Calculated properties

| Formula | Space group | experiment | Theory | Remark | Atomic volume [Å³/atom] |
|---|---|---|---|---|---|
| titanium aluminum carbide 312 | P6$_{3}$/mmc | - | vdW-DF2 | - | 13.3 |
| BaGa4Se7 | Pc | volume 26.01 Å³/atom (93 K, diffraction) | PBE+D3 | - | 26.1 |
| K2Hg(CN)4 | Fd-3m | volume 23.61 Å³/atom (diffraction) | HSE06 hybrid DFT | - | 24.5 |
| pyrochlore La2Hf2O7 | Fd-3m | - | vdW-DF-cx | - | 14.0 |
| Heusler Pd$_{2}$SnTi | - | - | PET-OMat (a learned potential that was trained on PBE), at its own relaxed structure and not DFT's | - | 16.9 |
| CsSc(SeO3)2 | Pnma | volume 17.12 Å³/atom (298 K, diffraction) | AM05 | - | 18.1 |
| orthorhombic praseodymium scandate | - | volume 13.01 Å³/atom (298 K, diffraction) | PBE0 | - | 13.1 |
| wolframite-type MnMoO4 | P2/c | MnMoO4 (C2/m): volume 14.23 Å³/atom (diffraction) | HSEsol | - | 11.1 |
| Tl4Ta2S11 | P-1 | volume 25.74 Å³/atom (diffraction) | r2SCAN meta-GGA | - | 26.8 |
| PbB4O7 | Pmn21 | volume 8.58 Å³/atom (293 K, diffraction) | HSE06 hybrid DFT | - | 8.6 |
| fluorite europium(II) fluoride | - | volume 16.23 Å³/atom (diffraction) | HSEsol | - | 16.1 |
| Cs$_{2}$Ge$_{3}$Te$_{8}$Zn | P2$_{1}$2$_{1}$2$_{1}$ | volume 35.86 Å³/atom (293 K, diffraction) | RPBE | it relaxed far from the starting structure | 48.6 |
| Ba$_{8}$S$_{15}$Sn$_{4}$ | Pca2$_{1}$ | - | r2SCAN meta-GGA | - | 29.5 |
| inverse spinel magnesium indium sulfide | Imma | MgIn2S4 (Fd-3m): volume 21.80 Å³/atom (diffraction) | SCAN | - | 22.1 |
| ClF$_{6}$Na$_{3}$Sn$_{2}$ | R$\bar{3}$c | - | optB88-vdW | - | 17.1 |
| CaZn$_{2}$ | Imma | - | GGA-PBEsol | - | 20.1 |
| hcp Hf | P63/mmc | volume 22.35 Å³/atom (diffraction) | HSEsol | - | 22.1 |
| orthorhombic strontium hydride | - | volume 14.93 Å³/atom (293 K, diffraction) | AM05 | - | 14.5 |
| CsCl-type CsBr | Pm-3m | - | revPBE | - | 46.7 |
| trirutile cobalt antimonate | - | volume 11.14 Å³/atom (diffraction) | BLYP | - | 12.1 |
| chalcopyrite silver indium selenide | - | volume 27.00 Å³/atom (diffraction) | r2SCAN+D3 | - | 27.6 |
| Nd3Te4 | I-43d | volume 29.95 Å³/atom (diffraction) | MS2 | - | 29.8 |
| ScCu2 | I4/mmm | - | revPBE | - | 15.7 |
| copper sulfate | Pnma | volume 11.36 Å³/atom (diffraction) | AM05 | - | 11.7 |